Calculated properties

Calculations on C6H8N2 (P21/c) (external pressure of 1.5 GPa) with rVV10 yield an average volume per atom of 7.9 A^3/atom. When C6H8N2 (P21/c) at ambient pressure is measured, the volume is 9.21 Å³/atom (296 K, diffraction).